r2SCAN predicts that Pd$_{8}$Zn$_{2}$Se (P4/mmm) has a volume of 15.2 Å³/atom.
PBEsol gives Rh$_{3}$In$_{5}$SiTe (Fmm2) a net moment of 0.00 μB/atom.
G₀W₀@r2SCAN predicts that Ti$_{3}$Ta$_{2}$WO$_{14}$ (P2$_{1}$/m) has a calculated band gap by G0W0 of 2.72 eV.
r2SCANh predicts that rubidium lanthanum tantalate (P4/mmm) has a calculated band gap of 3.68 eV. Experimentally, it has an optical gap of 3.88 eV (roughly, at an unstated temperature, from a Tauc plot, on a powder).
r2SCAN predicts that LiWIn$_{26}$P$_{26}$ (F$\bar{4}$3m) has an energy of formation of -0.22 eV/atom.
HSE06 predicts that Mg3Ga8Al2Sn3P16 (P-42c) has a calculated band gap of 2.19 eV.
r2SCAN predicts that LuCuO$_{2}$ (P6$_{3}$/mmc) has a net moment of 0.00 μB/atom.
HSE06 gives IrTaO4 (C2/c) a volume of 11.3 Å³/atom.
r2SCAN predicts that BeCN2 (P63cm) has a density of 2.52 g/cm³, an energy above competing phases of -87 meV/atom and a cohesive energy of 5.85 eV/atom.
r2SCAN+rVV10 predicts that Cs12Cd6Te11 (Cm) has an energy of formation of -1.04 eV/atom.
r2SCAN gives the Co$_{12}$Pt$_{17}$ (100) surface (I$\bar{4}$3m) a work function of 4.97 eV.
r2SCAN predicts that MgCu$_{3}$ (R$\bar{3}$m) has a shear modulus of 43 GPa and a Young's modulus of 113 GPa.
r2SCAN predicts that Zr30In4BCBi18 (P31m) has a net moment of 0.00 μB/atom.
r2SCANh predicts that ordered Mg$_{0.25}$Cd$_{0.5}$Zn$_{0.25}$O (Imma) has a calculated least direct gap of 1.82 eV, a calculated band gap with spin-orbit coupling of 1.82 eV, a density of 7.04 g/cm³ and an energy above competing phases of 78 meV/atom.
r2SCAN gives Hf$_{3}$Pb$_{2}$C$_{2}$ (C2/m) a mean surface energy of the equilibrium shape of 0.36 J/m², a share of the equilibrium shape on its main form of face of 81 %, a flatness of the equilibrium shape of 8.5, an elongation of the equilibrium shape of 1.03 and a sphericity of the equilibrium shape of 0.46.
HSE06 predicts that KCuZrS$_{3}$ (Cmcm) has a calculated band gap of 1.54 eV. Measurements on it find a band gap of 1.4 eV (powder, diffuse reflectance).
HSE06 predicts that PtGeTe (Pca21) has a calculated band gap of 0.35 eV.
HSE06 predicts that CaFe2O4-type BaLa$_{2}$O$_{4}$ has a calculated least direct gap of 4.61 eV and a calculated band gap with spin-orbit coupling of 4.51 eV.
an optimally tuned hybrid with spin-orbit coupling predicts that Cu$_{3}$Mg$_{2}$SbO$_{6}$ (C2/m) has a calculated band gap of 3.10 eV.
r2SCAN gives La$_{15}$Ge$_{9}$O (P6$_{3}$mc) a volume of 29.2 Å³/atom.
r2SCAN predicts that Ag$_{5}$Cl (P$\bar{3}$m1) has a net moment of 0.00 μB/atom.
GW (G₀W₀@r2SCAN) gives Li$_{2}$GeSe$_{3}$ (Cmc2$_{1}$) (start: r²SCAN) a calculated band gap of 3.14 eV.
HSE06 gives Ba8B12S7 (P4/mmm) a calculated band gap of 0.83 eV.
r2SCAN gives HfTi5N4 (C2/m) an energy of formation of -1.60 eV/atom.
r2SCAN gives Pt$_{8}$Hg (P$\bar{3}$m1) an energy of formation of 0.00 eV/atom.
r2SCAN predicts that the ordered Sr$_{0.5}$Ca$_{1.5}$PI (01$\bar{1}$2) surface (R$\bar{3}$m) has a surface energy of 0.42 J/m2.
HSE06 gives Sb2SiO5 (Cmc21) a calculated least direct gap of 4.37 eV and a calculated band gap with spin-orbit coupling of 4.24 eV.
r2SCAN gives PtTi35N36 (P4/mmm) a net moment of 0.00 μB/atom.
r2SCAN predicts that the (11-1) surface of NaLa(O2)2 (Pc) has a surface energy of 0.66 J/m2.
revTPSS gives TiRu$_{3}$Ge$_{2}$ (P$\bar{3}$m1) a density of 10.12 g/cm³ and a states at Fermi level of 0.08 per eV per atom.
r2SCAN gives Ca5Ga19Si (I4) a net moment of 0.00 μB/atom.
r2SCAN+rVV10 predicts that NH$_{4}$C$_{4}$H$_{4}$(CH$_{2}$O$_{2}$N) (P$\bar{1}$) has an energy of formation of -0.46 eV/atom.